{"formula": "GaNbO4 (gallium niobate)", "sg": "Cmmm, No. 65", "xc": "PET-OMat-S (machine-learned potential)", "cell volume per atom [Å3/atom]": 11.4, "experiment": "GaNbO4 (C2): volume 12.59 Å³/atom (diffraction)"}
{"formula": "Pt3Cu5", "sg": "P4mm, No. 99", "xc": "HSE", "remark": "doubtful: it includes the strain energy of another functional's geometry", "formation energy per atom [eV per atom]": -0.13}
{"formula": "C4H16Cl6N2Pt", "sg": "Immm, No. 71", "case": "uniaxial [100] strain of -0.8%", "xc": "r2SCAN+D3(BJ)", "distance from platinum to the furthest atom in its first coordination sphere [angstrom]": 2.341, "average lateral strain [%]": 0.231}
{"formula": "D03 Fe3Ge", "xc": "DFT-LDA", "electronic DOS in a window of about ±0.2 eV centered on the Fermi energy [states/eV per atom]": 0.943, "mean Fermi speed [10⁵ m/s]": 2.159, "spin polarization near the Fermi level [%]": 3.69, "largest local spin magnetic moment μ_spin [μB]": 2.420, "magnetocrystalline anisotropy energy (positive for an easy axis) [meV/atom]": 0.000, "MAE per unit volume (positive for easy-axis anisotropy) [MJ/m³]": 0.000, "experiment": "Fe3Ge (Pm-3m): ordered moment 2.2 μB (for Fe, magnetization and Mossbauer spectroscopy)"}
{"formula": "In4Ga2Te3Se3", "sg": "P3m1, No. 156", "case": "ε_biax = +1.2% in the (0001) plane", "xc": "HSE06+D3", "cell volume per atom [Å3/atom]": 31.9}
{"formula": "W2Si3C5", "sg": "Imm2, No. 44", "case": "uniaxial [010] strain of +3%", "xc": "r²SCAN", "lattice constant b [angstrom]": 15.95}
{"formula": "In5Zn", "sg": "Pmma, No. 51", "xc": "GGA-PBEsol", "formation energy per atom [eV per atom]": 0.05}
{"formula": "Fe6Si", "sg": "R-3m, No. 166", "case": "pressure: 5 GPa", "xc": "GGA-PBEsol", "a-axis lattice constant [angstrom]": 3.891, "lattice parameter c [angstrom]": 16.84, "crystal density [g/cm³]": 8.192, "average nearest-neighbour interatomic distance [angstrom]": 2.375, "minimum first-shell coordination distance d_min of Fe [angstrom]": 2.371, "distance from iron to the furthest atom in its first coordination sphere [angstrom]": 2.435}
{"formula": "CrMoN2", "sg": "P4/mmm, No. 123", "case": "pressure: 6 GPa", "xc": "HSE03", "remark": "doubtful", "calculated band gap [eV]": 0.00}
{"formula": "LiYbTe2", "sg": "R-3m, No. 166", "xc": "WC", "calculated band gap [eV]": 0.00}
{"formula": "CrAs2Se6", "sg": "R3, No. 146", "case": "ε_biax = +2.4% in the (0001) plane", "xc": "rev-vdW-DF2", "a-axis lattice constant [angstrom]": 6.511, "lattice parameter c [angstrom]": 19.73, "crystal density [g/cm³]": 4.647, "average nearest-neighbour interatomic distance [angstrom]": 2.429, "minimum first-shell coordination distance d_min of As [angstrom]": 2.413, "distance from arsenic to the furthest atom in its first coordination sphere [angstrom]": 2.433}
{"formula": "Ag2CdGeSSe3", "sg": "Cm, No. 8", "xc": "TPSSh", "calculated band gap [eV]": 0.86}
{"formula": "Y2Mn2Ga2C", "sg": "C2/m", "xc": "r²SCAN", "cell volume per atom [Å3/atom]": 17.9}
{"formula": "rhombohedral perovskite BiAlO3", "case": "uniaxial [11-20] strain of +1.2%", "xc": "DSH", "calculated band gap [eV]": 4.83}
{"formula": "Ti3Au", "sg": "Pm-3m, No. 221", "case": "lattice fixed to that of Ti3Cu", "xc": "BLYP", "lowest optical-branch frequency at the BZ center (negative for an imaginary mode) [cm⁻¹]": 144.5}
{"formula": "wurtzite SiGe", "sg": "P6_3mc, No. 186", "xc": "r²SCAN", "remark": "without LO-TO splitting", "ω_max(Γ) [cm⁻¹]": 413, "experiment": "Si0.5Ge0.5 (diamond-type random alloy, Fd-3m): highest zone-centre phonon 490 cm⁻¹ (film, 300 K, Raman scattering)"}